First-principles data

r2SCAN+D3(BJ) gives In3GaSe4 (space group P3m1) (-2.4% uniaxial strain along [11-20]) a theoretical minimum direct band gap of 0.946 eV. In experiments on SiO2 (P42/mnm), the optical gap is 8.75 eV (single crystal, 290 K, optical absorption threshold). LDA gives SiO2 (space group P-3m1) a theoretical minimum direct band gap of 6.544 eV. In experiments on unstrained Ta2O5 (Amm2), the band gap is 4.0 eV (powder, diffuse reflectance). TM predicts that B-ditantalum pentoxide ((001)-plane biaxial strain: +1.5%, cell clamped out of plane) has a theoretical minimum direct band gap of 3.260 eV. HSE06 predicts that Si2H2Cl4 (space group P21/c) has a theoretical minimum direct band gap of 5.784 eV. rev-vdW-DF2 gives SbS2 (space group C2/m) (+3% biaxial strain parallel to (001)) a theoretical minimum direct band gap of 0.837 eV. In experiments on unstrained Ga2Se3 (β, Cc), the band gap is 1.98 eV (300 K, electrical). vdW-DF3-opt2 predicts that β-Ga2Se3 (space group Cc) (+1% uniaxial strain along [010]) has a theoretical minimum direct band gap of 1.040 eV. HSE06 predicts that Ti5Pt3Ni2Ge5 (space group C2) (at 10 GPa) has a theoretical minimum direct band gap of 1.306 eV. HSE06@PBE gives Rb2Pt3S4 (space group Fmmm) ((001)-plane biaxial strain: -3%, cell clamped out of plane) a theoretical minimum direct band gap of 2.416 eV. rSCAN gives ZnNbVO6 (space group Cm) a theoretical minimum direct band gap of 2.801 eV. When unstrained PbO (P4/nmm) is measured, the smallest direct gap is 2.84 eV (300 K, optical absorption). LDA (VWN) gives α-PbO (space group P4/nmm) (+2% uniaxial strain along [110]) a theoretical minimum direct band gap of 2.149 eV. r2SCAN+rVV10 gives C15H10O2 (space group P-1) a theoretical minimum direct band gap of 1.978 eV. Experiment gives Ga2O3 (β, monoclinic, C2/m) a smallest direct gap of 4.76 eV. PBEsol predicts that post-perovskite gallium sesquioxide has a theoretical minimum direct band gap of 1.488 eV. r2SCANh predicts that C6H6N2O4Se (space group Cc) (in the unit cell of C6H6N2O4S) has a theoretical minimum direct band gap of 3.656 eV. r²SCAN gives AgSbS (space group Pnma) a theoretical minimum direct band gap of 0.324 eV. GW (G₀W₀@r2SCAN) predicts that ruthenium tetraoxide (space group C2/c) (+1% biaxial strain parallel to (001)) has a theoretical minimum direct band gap of 4.977 eV. r²SCAN gives Ge4SSe2Te (space group R3m) a theoretical minimum direct band gap of 0.777 eV. HSE06+D3(BJ) gives Sr3As2O4Te2 (space group R-3m) a theoretical minimum direct band gap of 2.336 eV and a m_h* (harmonic average over directions) of 0.352 m₀. HSE06+D3(BJ) gives C8H8N2Se2 (space group C2/c) (at 3 GPa) a theoretical minimum direct band gap of 1.815 eV. DD-PBE0 gives elemental bromine (space group Cmce) a theoretical minimum direct band gap of 2.417 eV. LDA predicts that Hg2Cd6S7Se (space group P3m1) (+1% biaxial strain in the (11-20) plane) has a theoretical minimum direct band gap of 0.262 eV. HSE12s gives ordered CdS0.5Se0.5 (space group R-3m) a theoretical minimum direct band gap of 0.895 eV. In experiments on BaAl2O4 (P63), the optical gap is 6.5 eV (roughly, at 10 K, by ultraviolet excitation spectroscopy, on a powder). r²SCAN predicts that paraelectric barium aluminum oxide (-1.2% biaxial strain parallel to (0001)) has a theoretical minimum direct band gap of 4.783 eV. HSE06 predicts that Al7N3P3As (space group Imm2) has a theoretical minimum direct band gap of 1.058 eV. PBEsol gives ZnC2N2S2 (space group C2/c) a theoretical minimum direct band gap of 2.285 eV.